Calculated properties

Crystal, Space group, Case, measured, Theory, Remark, Result
cubic perovskite lead titanium oxide, -, initial space group: Pm-3m, -, GW (G₀W₀@PBE), -, computed band gap Eg 3.04 eV
L10 NiMn, "P4/mmm, #123", P = 3 GPa, NiMn (P4/mmm) at ambient pressure: volume 11.89 Å³/atom (diffraction), PBE, "doubtful: the run may have ended in a false, metastable or unconverged electronic or spin state", average volume per atom 11.4 Å³/atom